DFT (PBE) gives CaZrNi6Si4 (P6/mmm) a formation energy of -0.60 eV per atom. DFT (PBEsol) predicts that Sr2FeSO6 (Fm-3m) has a formation energy of -1.89 eV per atom. vdW-DF-cx predicts that MgCdSSe (P3m1) has a formation energy of -1.03 eV per atom. DFT (PBEsol) predicts that K3BaSe2Cl (P4/mmm) has a formation energy of -1.51 eV per atom. DFT-LDA predicts that ordered Au2In0.5Ga0.5 (C2) (remark: doubtful: it includes the strain energy of another functional's geometry) has a formation energy of -0.14 eV per atom. PET-MAD-S 1.6 (machine-learned potential) gives ordered PbGe0.5Sn0.5 (Pmm2) a formation energy of 0.17 eV per atom. AM05 gives TaTi3Si3Ge (Pmm2) (remark: doubtful: it includes the strain energy of another functional's geometry) a formation energy of -0.54 eV per atom. DFT (PBEsol) gives a sheet of HfTiSe6 a formation energy of -0.93 eV per atom. PET-OMat-S (machine-learned potential) predicts that LiNbN2 (R-3m) has a formation energy of -0.91 eV per atom. WC predicts that YScSi2O7 (C2/m) (remark: doubtful: it includes the strain energy of another functional's geometry) has a formation energy of -3.29 eV per atom. DFT (PBE) gives LaCoNi8In2 (P4/mbm) a formation energy of -0.19 eV per atom. DFT (PBEsol) predicts that an ultrathin sheet of PbPS3 has a formation energy of -0.40 eV per atom. DFT (PBEsol) predicts that CoPtNi2Si4 (Pm) has a formation energy of -0.63 eV per atom. PBE+D3(BJ) gives zinc-blende CdS a formation energy of -0.70 eV per atom. In experiments on CdS (F-43m), the formation enthalpy is -148 kJ/mol (give or take 0.022, at 298 K, by oxide melt solution calorimetry). PBE+D3(BJ) gives HgCd2S2Se (P3m1) (remark: doubtful: it includes the strain energy of another functional's geometry) a formation energy of -0.47 eV per atom. LAK gives NaIO2H2 (Cmcm) (remark: doubtful: it includes the strain energy of another functional's geometry) a formation energy of -0.26 eV per atom.